Computed values

With SevenNet-0 (machine-learned potential), we obtain for AgCuGa₃Ni₃ [Pmm2] a compression modulus of 122 GPa.
Calculations on AlIrMgTi [F-43m] with DFT (LDA) yield a compression modulus of 169 GPa.
With HSEsol, we obtain for Al₇Ti [Fm-3m] a compression modulus of 101 GPa.
Calculations on Al₂C₂MoNb₃ [P3m1] with HSE12s yield a compression modulus of 199 GPa.
With hybrid DFT (HSE06), we obtain for Br₆Rb₂Se [Fm-3m] (on the lattice of Rb2SeCl6) a compression modulus of 28 GPa.
Calculations on Co₂Nb₃Si₄W [C2] with PET-OMat-S (machine-learned potential) yield a compression modulus of 207 GPa.
With DFT (r2SCAN), we obtain for AlMg₂Rh [P6₃/mmc] a compression modulus of 88 GPa.
With GFN1-xTB (tight binding), we obtain for Ge2C [C2221] a compression modulus of 107 GPa.
With MACE-MPA-0 (machine-learned potential), we obtain for LaHfBiO6 [P312] a compression modulus of 119 GPa.
Calculations on In₅Ru₆Sn [Cmmm] with PET-OMat-S (machine-learned potential) yield a compression modulus of 158 GPa.
Calculations on AlB2-type CrB2 [P6/mmm] with SevenNet-0 (machine-learned potential) yield a compression modulus of 294 GPa. Measurements on CrB2 (P6/mmm) find a bulk modulus of 240.2 GPa (single crystal, 300 K, rectangular parallelepiped resonance).
With SevenNet-0 (machine-learned potential), we obtain for Fe5Pb2Ge [I4/mmm] a compression modulus of 116 GPa.
With hybrid DFT (HSE06), we obtain for Au₆CdPb [Pmm2] a compression modulus of 87 GPa.
Calculations on CoH₆LiNa₂ [P-3m1] with DFT (r2SCAN) yield a compression modulus of 23 GPa.
Calculations on Ba3Te2O9 [R-3m] with hybrid DFT (HSE06) yield a compression modulus of 99 GPa.
With DFT (r2SCAN), we obtain for HfNNb₂ [P4/nmm] a compression modulus of 205 GPa.